First-principles data

Zr2Si4C5 [R-3m] / PET-OMAD-S (machine-learned potential) (remark: doubtful: it includes the strain energy of another functional's geometry) / E_form -0.24 eV per atom
iron phosphorus trisulfide (FePS3) [C2/m] / r2SCAN+rVV10 (remark: not the ground state) / highest spin moment of any atom 3.386 μB; vs experiment: ordered moment = 4.52 μB (monoclinic layered, single crystal, for Fe, 2 K, single-crystal neutron diffraction)
VPt2Se4Te2 [P-3m1], pressure: 6 GPa / vdW-DF-cx / DOS within ~0.2 eV of EF 0.454 states/eV per atom / spin polarization P close to the Fermi level 67.76 % / highest spin moment of any atom 1.679 μB
Ba2GaFeO4F2 [I4/mmm] / DFT-LDA (remark: doubtful) / average nearest-neighbour interatomic distance 2.119 Å / unit-cell parameter c 8.284 Å
HfZr2O6 [C2], under uniaxial strain of -2.4% in the [100] direction / GGA-PBEsol / electron effective mass m* 0.64 m0
GaAl2Sb2As [P3m1] / PBEsol+D3(BJ) / lowest optical phonon frequency at Γ (imaginary shown as negative) 40.75 cm-1
KScHf2O6 [Amm2] / GGA-PBE / volume per atom 14.0 Å³/atom
ordered W0.5Mo0.5SeTe [P3m1] / PW91 / computed band gap Eg 0.53 eV
α-cesium lead bromide / vdW-DF-C09 (remark: doubtful: it includes the strain energy of another functional's geometry) / E_form -1.66 eV per atom
ordered Ta0.5Nb0.5N [P3m1] / RPBE (remark: doubtful: it includes the strain energy of another functional's geometry) / E_form -0.63 eV per atom
YSc2GaN4 [I-4m2] / HSEsol / computed band gap Eg 1.65 eV
Al2BN3, 2D form, both in-plane lattice constants changed by +2% / r²SCAN / elastic strain energy 22.35 meV per atom / mean normal membrane stress (tension positive) 4.742 N/m
ordered Ge0.5Si2.5N4 [R-3m], -1.5% equibiaxial strain in (0001) / GGA-PBEsol (remark: without LO-TO splitting) / highest-frequency Γ mode without LO–TO splitting 966 cm-1
WMoS3Se [Cm], +3% biaxial strain in the (100) plane, other dimensions held / DFT-LDA (remark: doubtful: the gap is so narrow that the bands may be inverted) / electron effective mass m* 0.50 m0
TaNbMoP3 [P3m1], +2% equibiaxial strain in (0001) / GGA-PBEsol / DOS within ~0.2 eV of EF 0.361 states/eV per atom / elastic strain energy 10.37 meV per atom / average of the two in-plane principal stresses (tension taken as positive) 5.666 GPa
delta′-niobium nitride, input structure in space group P63/mmc / GGA-PBE / unit-cell parameter a 2.983 Å / unit-cell parameter c 5.570 Å / ρ_calc 8.272 g/cm^3 / average nearest-neighbour interatomic distance 2.215 Å / shortest distance between niobium and a neighbouring atom 2.215 Å; vs experiment: a = 2.967, c = 5.538 Å (B8_1); NbN (δ, cubic, Fm-3m): density = 8.3 g/cm³
bismuth antimonate (BiSbO4) [Cmmm], +0.8% equibiaxial strain in (001) / GGA-PBEsol / volume per atom 14.4 Å³/atom; vs experiment: unstrained BiSbO4 (C2/c): volume = 12.86 Å³/atom (293 K, diffraction)
Ni2AlSb [Pmn21] / r2SCAN+rVV10 (remark: doubtful: it includes the strain energy of another functional's geometry) / E_form -0.29 eV per atom
HfRuPtSi2 [I-4m2] / GGA-PBE / ρ_calc 11.28 g/cm^3 / average nearest-neighbour interatomic distance 2.476 Å / unit-cell parameter a 3.968 Å / unit-cell parameter c 9.924 Å / Hf-site bond length averaged over the 16 nearest neighbours 3.103 Å
stannous fluoride (SnF2) [Fm-3m] / GGA-PBEsol / volume per atom 16.2 Å³/atom; vs experiment: SnF2 (P212121): volume = 18.11 Å³/atom (diffraction)
RuWO5 [Amm2] / SevenNet-l3i5 (machine-learned potential) / compression modulus 177 GPa
silicon diselenide (SiSe2) [I-42d] / revPBE / volume per atom 29.0 Å³/atom; vs experiment: SiSe2 (Ibam): volume = 28.25 Å³/atom (diffraction)
SrPbZr2O6 [Pmm2], fixed BaPbZr2O6 cell / HSE06@PBE / computed direct band gap 4.798 eV
In4Se3S [R3m], -2.4% biaxial strain in the (0001) plane, other dimensions held / PBE+D3(BJ) / electron effective mass m* 0.09 m0